manganese silicon nitride (space group Pna2<sub>1</sub>, orthorhombic) by r2SCAN => computed band-gap energy 2.45 eV [measured: band gap 3.5 eV (powder, diffuse reflectance)]
rhombohedral BaTiO3 (space group R3m), +2% biaxial strain in the (0001) plane, other dimensions held by GLLB-SC => computed band-gap energy 4.60 eV [measured: unstrained BaTiO3 (tetragonal, P4mm): band gap 3.2 eV]
antifluorite Rb2Te (space group Fm-3m) by GW (G₀W₀@PBE) => computed band-gap energy 3.42 eV [measured: Rb2Te (phase not stated): band gap 3.3 eV]
2H-copper indium oxide (space group P6<sub>3</sub>/mmc, hexagonal), under biaxial strain of -1.2% in the (0001) plane by PBE0 => computed band-gap energy 2.49 eV
SnGeBi2Te5 (space group Cm), +3.6% uniaxial strain along [100] by r2SCAN (remark: doubtful: so small a gap may close between the k-points) => computed band-gap energy 0.04 eV
TiZrBa<sub>2</sub>O<sub>6</sub> (space group P4/mmm, tetragonal), relaxed from P4/mmm by PBE => computed band-gap energy 2.23 eV [measured: TiZrBa2O6 (alloy, Pm-3m): band gap 3.3 eV (diffuse reflectance)]
Ni<sub>4</sub>Pt<sub>3</sub>CoSi<sub>8</sub> (space group Pm, monoclinic) by PBE => computed band-gap energy 0.00 eV
GeBiGaS<sub>4</sub> (space group I-4m2, tetragonal), at 1.5 gigapascals by PBE => computed band-gap energy 0.00 eV
ZrHfS<sub>2</sub>TeSe (space group Pm, monoclinic), -3.6% biaxial strain in (001), no Poisson relaxation by PBE => computed band-gap energy 0.00 eV
PtSTe (space group P2<sub>1</sub>/m, monoclinic) by WC => computed band-gap energy 0.00 eV
NbW3S7Se (space group P3m1), +2% uniaxial strain along [1-100] by LDA (VWN) => computed band-gap energy 0.00 eV
3C-aluminum nitride by HSE06@PBE => computed band-gap energy 4.59 eV [measured: band gap 5.34 eV (zinc blende, indirect)]